Within BEEF-vdW, SrPd2Sb in Pmmn is found to have a theoretical band gap of 0.00 eV.

The (010) surface of GeSiN2O in Cc (8.5 Å film) was studied in HSE06, where its theoretical band gap equals 3.86 eV.

Within HSE06, the Sr5CaZn4(110) surface in P4/mmm (10.9 Å film) is found to have a theoretical band gap of 0.00 eV.

CoNi2Cu3 in Pm was studied in PBEsol, where its theoretical band gap equals 0.00 eV.

Within HSE06, ScPdSi in P-6m2 is found to have a theoretical band gap of 0.00 eV. In experiments on ScPdSi (Pnma), the band gap is 0 eV (a metal, no gap).

Within HSE06, the (100) surface of ZrNi2In5 in I4/mmm (10.8 Å film) is found to have a theoretical band gap of 0.00 eV.

Rh2Al3 in P-3m1 was studied in HISS, where its theoretical band gap equals 0.00 eV.

Within r2SCAN+D3(BJ)-ATM, K2Na2ThO4 in C2/m is found to have a theoretical band gap of 2.45 eV.

Within PBEsol, the CaPdGa2Ge(100) surface in I4mm (4.1 Å film) is found to have a theoretical band gap of 0.00 eV.

the CoNi(10-11) surface in R-3m (8.5 Å film) was studied in PBEsol, where its theoretical band gap equals 0.00 eV.

SiO2 in P6_222 was studied in HSE06@PBE, where its theoretical band gap equals 7.53 eV. In the lab, SiO2 (α-quartz, P3121) shows a band gap of 8.9 eV.

Within HSE06, the Rb4KH5(11-20) surface in R-3m (4.1 Å film) is found to have a theoretical band gap of 3.16 eV.